According to DFT (PBEsol), NbTi3Si4 (Pm) has a DOS near E<sub>F</sub> (about ±0.2 eV) of 0.484 states/eV per atom. According to DFT (r2SCAN), L12 AuAg<sub>3</sub> has a DOS near E<sub>F</sub> (about ±0.2 eV) of 0.287 states/eV per atom. As measured, unstrained FeAl (Pm-3m) has an ordered moment of 0 μB (for Fe). According to revPBE, CsCl-type iron monoaluminide (ε<sub>biax</sub> = +1.6% in the (001) plane) has a DOS near E<sub>F</sub> (about ±0.2 eV) of 1.172 states/eV per atom, a mean Fermi speed of 2.846 10⁵ m/s, a degree of spin polarisation around E<sub>F</sub> of -78.41 %, a largest on-site spin moment of 0.774 Bohr magnetons, a ΔE vs. the undeformed cell of 4.373 meV atom⁻¹ and an average in-plane stress (tensile positive) of 3.311 GPa. At the DFT (PBE) level, W2Cr (P-3m1) shows a DOS near E<sub>F</sub> (about ±0.2 eV) of 0.909 states/eV per atom. According to DFT (PBE), CrOsHgZn (P4mm) (P = 8 GPa) has a DOS near E<sub>F</sub> (about ±0.2 eV) of 0.876 states/eV per atom, a mean Fermi speed of 2.704 10⁵ m/s, a degree of spin polarisation around E<sub>F</sub> of 52.36 % and a largest on-site spin moment of 2.803 Bohr magnetons. According to DFT (PBEsol), LaYAu<sub>2</sub>Bi<sub>4</sub> (P4mm) (+1% uniaxial deformation along [100]) has a DOS near E<sub>F</sub> (about ±0.2 eV) of 0.416 states/eV per atom, a ΔE vs. the undeformed cell of 0.373 meV atom⁻¹ and an applied uniaxial stress (σ > 0 for tension) of 0.496 GPa. According to DFT (r2SCAN), Ti<sub>2</sub>ZrVSi<sub>4</sub> (Pmmm) (at the lattice parameters of Ti<sub>2</sub>TaVSi<sub>4</sub>) has a DOS near E<sub>F</sub> (about ±0.2 eV) of 0.477 states/eV per atom. At the r²SCAN+SOC level, θ-tantalum(III) nitride (+1.6% uniaxial deformation along [1-100]) shows a DOS near E<sub>F</sub> (about ±0.2 eV) of 0.017 states/eV per atom. According to revPBE, Ag2InSn (P4/mmm) (+3% biaxial strain in the (001) plane) has a DOS near E<sub>F</sub> (about ±0.2 eV) of 0.374 states/eV per atom. According to PW91, TaVC<sub>2</sub> (P4/mmm) (at the lattice parameters of TaNbC<sub>2</sub>) has a DOS near E<sub>F</sub> (about ±0.2 eV) of 0.589 states/eV per atom and a mean Fermi speed of 4.605 10⁵ m/s. According to DFT-LDA, MoSiC<sub>2</sub> (P3m1) has a DOS near E<sub>F</sub> (about ±0.2 eV) of 0.406 states/eV per atom. At the DFT (PBEsol) level, cubic vanadium(II) oxide (at the lattice parameters of VN) shows a DOS near E<sub>F</sub> (about ±0.2 eV) of 1.083 states/eV per atom, a mean Fermi speed of 4.702 10⁵ m/s and a largest on-site spin moment of 0.001 Bohr magnetons. According to DFT (PBE), L10 AgAu (P4/mmm) (+2% uniaxial strain along [100], other dimensions held) has a DOS near E<sub>F</sub> (about ±0.2 eV) of 0.284 states/eV per atom, a mean Fermi speed of 12.31 10⁵ m/s, a ΔE vs. the undeformed cell of 3.229 meV atom⁻¹ and an applied uniaxial stress (σ > 0 for tension) of 2.816 GPa. At the DFT (PBEsol) level, barium ferroniobate (P4/mmm) ((110)-plane biaxial strain: -3%, cell clamped out of plane) (remark: not the ground state) shows a DOS near E<sub>F</sub> (about ±0.2 eV) of 0.259 states/eV per atom, a degree of spin polarisation around E<sub>F</sub> of -37.42 %, a largest on-site spin moment of 2.979 Bohr magnetons, a ΔE vs. the undeformed cell of 25.80 meV atom⁻¹ and an average in-plane stress (tensile positive) of -10.71 GPa. At the optB88-vdW level, LiPdAl<sub>2</sub> (Fm-3m) shows a DOS near E<sub>F</sub> (about ±0.2 eV) of 0.222 states/eV per atom and a mean Fermi speed of 10.77 10⁵ m/s. At the DFT (PBEsol) level, MoNiSi<sub>2</sub> (Pmn2<sub>1</sub>) (at the lattice parameters of TiNiSi<sub>2</sub>) shows a DOS near E<sub>F</sub> (about ±0.2 eV) of 0.451 states/eV per atom. At the rSCAN level, zirconium cobalt trihydride (Cmcm) shows a DOS near E<sub>F</sub> (about ±0.2 eV) of 0.300 states/eV per atom, a degree of spin polarisation around E<sub>F</sub> of -51.37 % and a largest on-site spin moment of 1.098 Bohr magnetons. At the DFT (r2SCAN) level, LaTi<sub>2</sub>ScO<sub>6</sub> (Cm) shows a DOS near E<sub>F</sub> (about ±0.2 eV) of 0.356 states/eV per atom. At the DFT (PBE) level, Hf2Zr2N3 (R3m) (+1.6% biaxial strain in the (0001) plane) shows a DOS near E<sub>F</sub> (about ±0.2 eV) of 0.654 states/eV per atom, a ΔE vs. the undeformed cell of 8.443 meV atom⁻¹ and an average in-plane stress (tensile positive) of 6.022 GPa. At the revTPSS level, vanadium(IV) oxide (P4<sub>2</sub>/mnm) (at the lattice parameters of NbO<sub>2</sub>) shows a DOS near E<sub>F</sub> (about ±0.2 eV) of 0.523 states/eV per atom, a degree of spin polarisation around E<sub>F</sub> of 99.98 % and a largest on-site spin moment of 1.141 Bohr magnetons. According to DFT (PBE), niccolite (nickel monoarsenide) (starting from the P63/mmc structure) has a DOS near E<sub>F</sub> (about ±0.2 eV) of 0.593 states/eV per atom. At the DFT (PBEsol) level, FeB-type zirconium monogermanide shows a DOS near E<sub>F</sub> (about ±0.2 eV) of 0.227 states/eV per atom. At the DFT (PBEsol) level, InSbSe<sub>3</sub> (R3m) shows a DOS near E<sub>F</sub> (about ±0.2 eV) of 0.415 states/eV per atom. According to PBE+D3(BJ), K2AuInI6 (P4/mmm) (remark: doubtful) has a DOS near E<sub>F</sub> (about ±0.2 eV) of 0.112 states/eV per atom. At the DFT (PBEsol) level, SnSi<sub>4</sub>CGe<sub>4</sub> (R3m) shows a DOS near E<sub>F</sub> (about ±0.2 eV) of 0.126 states/eV per atom. According to DFT (PBE), La<sub>2</sub>TiFeO<sub>6</sub> (R-3) ((0001)-plane biaxial strain: +2%, cell clamped out of plane) has a DOS near E<sub>F</sub> (about ±0.2 eV) of 0.280 states/eV per atom, a degree of spin polarisation around E<sub>F</sub> of -100 % and a largest on-site spin moment of 3.398 Bohr magnetons. According to DFT (PBEsol), NbOTe (Pmn2<sub>1</sub>) (P = 5 GPa) has a DOS near E<sub>F</sub> (about ±0.2 eV) of 0.596 states/eV per atom. At the PBE+SOC level, Mn<sub>3</sub>Ir (P6<sub>3</sub>/mmc) (-2.25% uniaxial deformation along [1-100], cell otherwise fixed) shows a DOS near E<sub>F</sub> (about ±0.2 eV) of 1.082 states/eV per atom. According to optB88-vdW, WSbBr (P-6m2) has a DOS near E<sub>F</sub> (about ±0.2 eV) of 0.785 states/eV per atom. At the DFT (PBEsol) level, Ba2TaZrO6 (P4/mmm) shows a DOS near E<sub>F</sub> (about ±0.2 eV) of 0.186 states/eV per atom. According to DFT-LDA, η2-AlCu (+1.2% uniaxial deformation along [001]) has a DOS near E<sub>F</sub> (about ±0.2 eV) of 0.200 states/eV per atom, a ΔE vs. the undeformed cell of 0.957 meV atom⁻¹ and an applied uniaxial stress (σ > 0 for tension) of 2.016 GPa. According to DFT-LDA, AgIn<sub>2</sub> (I4/mmm) has a DOS near E<sub>F</sub> (about ±0.2 eV) of 0.387 states/eV per atom and a mean Fermi speed of 12.12 10⁵ m/s.